MgSO3·6H2O (R3): theory against experiment

Formation energy. Calculations give -1.3 eV/atom with r2SCAN+rVV10. Experiment gives -2819 kJ/mol for MgSO3(H2O)6, or -1.27 eV/atom (formation enthalpy, 298 K), -2817.5 kJ/mol for MgSO3(H2O)6, or -1.2696 eV/atom (formation enthalpy, hexagonal, 298 K), -2824 kJ/mol for MgSO3(H2O)6, or -1.273 eV/atom (formation enthalpy, trigonal, 298 K) and -2816.1 kJ/mol for MgSO3(H2O)6, or -1.269 eV/atom (formation enthalpy, 298 K).

Volume. Calculations give 8.61 Å³/atom with r2SCAN+rVV10. Experiment gives 8.81 Å³/atom (diffraction).

Density. Calculations give 1.78 g/cm³ with r2SCAN+rVV10. Measurements give 1.725 g/cm³ (hexagonal), 1.72 g/cm³ and 1.723 g/cm³ (hexagonal, calculated from unit cell, X-ray).